Simulation summary

With PBEsol, we obtain for Zr2Nb2C3 [C2/m, #12] a volume of 13.4 Å³/atom.
Calculations on Sr4HfTiO8 [Cmmm] with HSE06 yield a volume of 14.3 Å³/atom.
With BEEF-vdW, we obtain for Na4Ag2SbBi [Amm2, #38] a volume of 27.9 Å³/atom.
With PBEsol, we obtain for Na3H2I [Immm] a volume of 20.0 Å³/atom.
With SOGGA, we obtain for CdIrAlSn [Cmc21, #36] a volume of 18.5 Å³/atom.
With PBEsol, we obtain for Y2FeAl6 [Fm-3m, #225] a volume of 17.8 Å³/atom.
With PBEsol, we obtain for MgHgZn2Te2Se2 [P1] a volume of 27.6 Å³/atom.
Calculations on Li2Ga2SeTe3 [C2, #5] with AM05 yield a volume of 28.2 Å³/atom.
Calculations on Ti2Al [P63/mmc] with r2SCAN yield a volume of 16.5 Å³/atom.
Calculations on rubidium indium selenide [C2/m, #12] with SevenNet-l3i5 (machine-learned potential) yield a volume of 29.8 Å³/atom. In the lab, RbInSe2 (C2/c) shows a volume of 32.77 Å³/atom (diffraction).
Calculations on La2Pt6Zn [P-3m1, #164] with PET-MAD-S 1.6 (machine-learned potential) yield a volume of 19.2 Å³/atom.
With PET-OMat-S (machine-learned potential), we obtain for Fe8Ni [I4/mmm] a volume of 11.5 Å³/atom.